The (40-1) facet of PdTa2S6 (C2/m) (outermost layer S, subsurface S, Ta, S and Pd) was studied in r²SCAN+rVV10, where its work function φ equals 5.75 eV.
The (101) surface of alpha-Sr2VO4 (I4/mmm) (ending in half a plane of O over Sr) was studied in r2SCAN, where its work function φ equals 2.14 eV.
The (100) facet of rutile ruthenium dioxide (outermost layer O, subsurface Ru) was studied in r2SCAN, where its work function φ equals 5.94 eV. Measurements on RuO2 (P42/mnm) find a work function of 4.8 eV.
The (102) surface of LiPrGe2 (Pnma) (ending in Pr over Pr and Li) was studied in r2SCAN, where its work function φ equals 2.48 eV.
The (11-1) facet of Zr8O3N (C2/m) (outermost layer 2 Zr, subsurface ON) was studied in r2SCAN, where its work function φ equals 3.61 eV.
Within r2SCAN, the (111) surface of Y2Ir5B4 (Fmmm) (ending in Ir over Y) is found to have a work function φ of 4.14 eV.
Within r2SCAN, the (201) surface of Ca3Bi2O7 (Cmc21) (ending in half a plane of Bi over Ca) is found to have a work function φ of 3.69 eV.
Within r2SCAN, the (0001) facet of AlCuNiLa (R3m) (outermost layer La, subsurface Ni) is found to have a work function φ of 2.85 eV.
The (10-11) facet of AuScSi (P-6m2) (outermost layer a half-occupied layer of Au, subsurface Sc) was studied in r2SCAN, where its work function φ equals 3.60 eV.
The (100) facet of AlAu (P21/m) (outermost layer Al, subsurface Au) was studied in r2SCAN, where its work function φ equals 4.33 eV.
The (0001) surface of BaSrCuZn (R3m) (ending in Ba over CuZn) was studied in r²SCAN+rVV10, where its work function φ equals 2.66 eV.
Within r2SCAN, the (10-11) facet of NiAs-type titanium arsenide (P63/mmc) (outermost layer As, subsurface Ti) is found to have a work function φ of 4.70 eV.
The (0001) facet of C14 Re2Nd (outermost layer Nd, subsurface 3 Re) was studied in r2SCAN, where its work function φ equals 2.00 eV.
The (110) facet of RhHo (Pm-3m) (outermost layer RhHo, subsurface RhHo) was studied in r2SCAN, where its work function φ equals 3.68 eV.
The (110) facet of AlPr2Ge6 (C2/m) (outermost layer 2 Ge, subsurface 2 Ge) was studied in r2SCAN, where its work function φ equals 4.43 eV.
The (112) facet of In3Sr5 (I4/mcm) (outermost layer 2 Sr, subsurface Sr) was studied in r2SCAN, where its work function φ equals 2.40 eV.
Within r2SCAN, the (001) facet of FeW3Ta4 (Pmmm) (outermost layer TaFe, subsurface TaW) is found to have a work function φ of 4.45 eV.
The (001) facet of K2NiF4-type RuBa2O4 (outermost layer O, subsurface Ba) was studied in r2SCAN, where its work function φ equals 1.75 eV.
Within r2SCAN, the (100) surface of NiTi2S4 (C2/m) (ending in Ni over 2 S) is found to have a work function φ of 4.06 eV.
The (111) surface of TiFeSb (F-43m) (ending in Sb over Fe) was studied in r2SCAN, where its work function φ equals 5.00 eV.
The (001) facet of NiTaB2 (Pnma) (outermost layer B, subsurface Ta) was studied in r2SCAN, where its work function φ equals 4.86 eV.
The (001) surface of CeCd (P4/mmm) (ending in Cd over Ce) was studied in r2SCAN, where its work function φ equals 3.85 eV.
Within r2SCAN, the (100) facet of purple plague (AuAl2) (outermost layer Au, subsurface 2 Al) is found to have a work function φ of 4.32 eV.
The (001) facet of GaAuMg2La (I4mm) (outermost layer a half-occupied layer of Au, subsurface 2 Mg) was studied in r2SCAN, where its work function φ equals 3.86 eV.
Within r2SCAN, the (20-1) facet of Ta3As (C2/c) (outermost layer Ta, subsurface As) is found to have a work function φ of 3.72 eV.
The (100) surface of Nb2FeB2 (P4/mbm) (ending in B over Nb) was studied in r2SCAN, where its work function φ equals 4.03 eV.
The (001) facet of NbTaC (C2/m) (outermost layer Nb, subsurface Nb) was studied in r2SCAN, where its work function φ equals 4.30 eV.
Within r2SCAN, the (110) facet of PtLa (Cmcm) (outermost layer Pt, subsurface La) is found to have a work function φ of 3.57 eV.
The (001) facet of Ag6GeO8S (I41/amd) (outermost layer 2 O, subsurface 2 O and Ag) was studied in r2SCAN, where its work function φ equals 7.20 eV.
Within r2SCAN, the (110) facet of platinum (outermost layer a half-occupied layer of Pt, subsurface Pt) is found to have a work function φ of 5.47 eV. In experiments on it, the work function is 5.4 eV ((110) face).
The (10-11) facet of hexagonal perovskite Ir2NiBa3O9 (outermost layer BaO, subsurface Ni) was studied in r2SCAN, where its work function φ equals 3.15 eV.
Within r2SCAN, the (001) facet of Sn10Y11 (I4/mmm) (outermost layer Y4Sn8, subsurface 4 Y) is found to have a work function φ of 4.01 eV.